Simulation summary

Ni5Co4Fe3 in Pm | SevenNet-0 (machine-learned potential) | enthalpy of formation: 0.0 eV atom⁻¹
Sn2Ge3SiN8 in Pm, neutral Sn monovacancy (VSn) (site 2 of 2), supercell of 28 atoms | PBE (remark: doubtful) | net magnetic moment of the simulation cell (spin only): 4.001 μ_B
WGeSi in C2/m, (001) facet, 18.1 Å thin film | PBEsol | ⟨d_NN⟩: 2.599 angstrom | film thickness measured between the outermost atomic centers: 17.02 angstrom | min. internuclear distance: 2.530 angstrom
WNbCN in Pmma | rSCAN | N(E) within ~0.4 eV of E_F: 0.217 states/eV per atom
BN in P-6m2, ultrathin sheet, 4L | r²SCAN+rVV10 | cleavage energy E_cl: 0.4 J/m2
SnPbNF in Pmm2 | rev-vdW-DF2 | enthalpy of formation: -0.7 eV atom⁻¹
Al3AuLa in I4mm | PBE | mean atomic volume: 21 Å3/atom
SnFeMn2 in Ama2, (100) facet, 8.6 Å thin film | MACE-MPA-0 (machine-learned potential) | E_surf: 1.3 J/m2
Ti3CN2 in P-3m1 | revPBE | computed energy band gap: 0.0 eV
rutile HfO2 in P42/mnm, (001) surface, 6.4 Å film | HSE06@PBE | computed smallest direct gap: 5.824 eV [experiment: bulk HfO2 (phase not stated): smallest direct gap 5.9 eV]
tetradymite-type Sb2SeTe2 in R-3m, sheet, 2 layers | PBE+D3(BJ) | VBM depth below vacuum: 4.7 eV
MoWS4, sheet | PBEsol (remark: doubtful: the cell and its end members may not have kept one structure) | alloy formation energy referenced to the corresponding MoS2 and WS2 sheets: -2.124 meV/atom
AlGaGeO5 in Pc | r2SCAN | enthalpy of formation: -2.4 eV atom⁻¹
Mn5O8 in C2/m | PBE | unit-cell parameter a: 9.834 angstrom | cell parameter along the b axis: 5.730 angstrom | cell parameter along the c axis: 4.921 angstrom [experiment: a = 10.372, b = 5.733, c = 4.86 Å (298 K, neutron powder diffraction, on the paper's own axes)]
WVCN in R3m | PBEsol | N(E) within ~0.2 eV of E_F: 0.447 states/eV per atom | mean Fermi velocity ⟨v_F⟩: 4.518 10⁵ m/s
Ga3In3Se5Te in Cm | r²SCAN+D3(BJ) | electron band mass: 0.13 m_e
MnCrTe2 in P-3m1, (10-10) facet, 3.5 Å thin film | MACE-MPA-0 (machine-learned potential) | E_surf: 0.4 J/m2
CuMgO2 in P21/m, In incorporated on the Cu sublattice (InCu) (site 2 of 2), on 1 of 8 sublattice sites | MS2 (remark: doubtful: it includes the strain energy of another functional's geometry) | ΔE_sub: -1.8 eV
CdCaLi4Ge2 in R-3m, In incorporated on the Ca sublattice (InCa), on 1 of 4 sublattice sites | MACE-MPA-0 (machine-learned potential) | ΔE_sub: 0.7 eV
TaW2Mo2N5 in P-6m2, Nb substituting for W, 1 in 8 | r2SCAN (remark: doubtful: the cells may differ in a second way, such as a distortion that only some of them made, so their differences needn't come from the stated change) | N(E) within ~0.4 eV of E_F: 0.429 states/eV per atom
NaCl-type CdS, (110) facet, 9.5 Å thin film | PBEsol | E_surf: 0.8 J/m2
2H-ZnS, (11-20) facet, 3.8 Å thin film | HSE06@PBE | electron affinity: 3.0 eV [experiment: ZnS (cubic, F-43m): electron affinity 3.9 eV (298 K)]
CaCdBi4O12 in Pm | MACE-MPA-0 (machine-learned potential) (remark: doubtful: the cell and its end members may not have kept one structure) | E_mix (ref. CaBi2O6 and CdBi2O6, both Pmn21): 1.319 meV/atom
SnCuAuAg in P3m1 | PBEsol | unit-cell parameter a: 4.171 angstrom | cell parameter along the c axis: 5.068 angstrom | theoretical density: 10.59 g/cm3 | ⟨d_NN⟩: 2.572 angstrom | min. internuclear distance: 2.514 angstrom